Cd3ZnTe2Se2 (Cmm2) | PET-OMat-S (machine-learned potential) | volume per atom: 31 Å3/atom
Mo3ReS8 (Pmm2, #25), (010) biaxial strain, ε = -1% | GFN1-xTB (tight binding) (remark: doubtful: it relaxed to a cell whose proportions differ from the given one's by over 8%) | volume per atom: 17 Å3/atom
ordered In0.5Sc0.5N (P3m1, #156) | PBEsol | volume per atom: 15 Å3/atom
B20 NiSi (P213), -1.2% uniaxial strain along [001] | PET-OMat-S (machine-learned potential) | volume per atom: 11 Å3/atom; vs expt.: unstrained NiSi (Pnma): volume 12.09 Å³/atom (diffraction)
GaScO3 (R-3, #148), +1.5% [11-20] uniaxial strain | PBEsol | volume per atom: 11 Å3/atom
VW7N8 (P3m1, #156) | PET-MAD-S 1.6 (machine-learned potential) | volume per atom: 10 Å3/atom
NiAs-type MoN, +1.2% [0001] uniaxial strain | PET-MAD-S 1.6 (machine-learned potential) | volume per atom: 10 Å3/atom; vs expt.: unstrained MoN (P63mc): volume 10.01 Å³/atom (diffraction)
Cu6SeS5 (Cm), -2.4% biaxial strain in the (010) plane | r²SCAN | volume per atom: 17 Å3/atom